Computed values

[MN12-SX] magnesium oxide (MgO₂) (space group #58): theoretical VBM–CBM gap = 6.04 eV [observed: MgO2 (Pa-3): optical gap = 4.41 eV (nanostructure, UV-Vis absorption)]
[DFT-PBEsol] tantalum niobium carbide (Ta₅NbC₄) (space group #83): bulk modulus B = 299 GPa
[DFT-PBEsol] Mg4SnSSe4 (space group R3m): enthalpy of formation = -1.10 eV atom⁻¹
[HSE06+D3(BJ)] Br3 H2 I2 In1 (space group #1): enthalpy of formation = -0.65 eV atom⁻¹
[PET-MAD-S 1.6 (machine-learned potential)] Ge7 S2 Se1 Te4 (space group #160): average volume per atom = 25.4 Å^3/atom
[WC] NaCl-type ZnS (remark: without LO-TO splitting): highest optical phonon frequency at Γ = 111 1/cm [observed: ZnS (F-43m): highest zone-centre phonon = 277 cm⁻¹ (Raman scattering at room temperature)]
[hybrid DFT (HSE06)] Fe2 Ge1 Si1 Y1 (space group #107), (001) plane strained biaxially by +0.75% (remark: doubtful: the run may have ended in a false, metastable or unconverged electronic or spin state): average volume per atom = 15.9 Å^3/atom
[MACE-MPA-0 (machine-learned potential)] Al2 Ba1 Ca1 In2 Te8 (space group #89): bulk modulus B = 20 GPa
[DFT-PBEsol] Pd-Au-Ag compound Pd₅AuAg₂ (space group #10): lowest ω_opt(Γ) (< 0 if imaginary) = 59.64 1/cm
[hybrid DFT (HSE06)] Rb2KAu3Bi2 (space group R-3m), at 1 GPa: average volume per atom = 32.9 Å^3/atom
[rVV10] In4 S1 Se5 (space group #8), uniaxial [010] strain of +1.2% (remark: without LO-TO splitting): highest optical phonon frequency at Γ = 260 1/cm
[DFT (r2SCAN)] Al5 As1 P2 Sb2 (space group #160) (remark: without LO-TO splitting): highest optical phonon frequency at Γ = 442 1/cm